* hexagonal Gd2O3: DFT (PBE) V/N 14.5 Å3/atom [lab value: Gd2O3 (Ia-3): volume 15.80 Å³/atom (293 K, diffraction)]
* monoclinic HfSi5Ge6 (C2, monoclinic): DFT (PBEsol) V/N 22.5 Å3/atom
* trigonal Hg3SSeTe (P3m1, trigonal): Stillinger-Weber (force field) V/N 28.7 Å3/atom
* orthorhombic SnO2 (C2221, orthorhombic): DFT (PBEsol) V/N 22.6 Å3/atom [lab value: SnO2 (P42/mnm): volume 11.97 Å³/atom (diffraction)]
* trigonal Al2Nb3Ti3C4 (P-3m1, trigonal), +1% biaxial strain in the (0001) plane: DFT (PBEsol) V/N 13.0 Å3/atom
* trigonal ordered AlSe0.25S0.75 (P3m1, trigonal): PET-OMat-S+D3(BJ) (machine-learned potential) V/N 22.2 Å3/atom
* trigonal ordered Sn0.2Si0.8C (P3m1, trigonal), +1% uniaxial strain along [0001]: DFT (PBEsol) V/N 11.5 Å3/atom
* Ag2PdH4 (I4/mmm): DFT (LDA) V/N 9.8 Å3/atom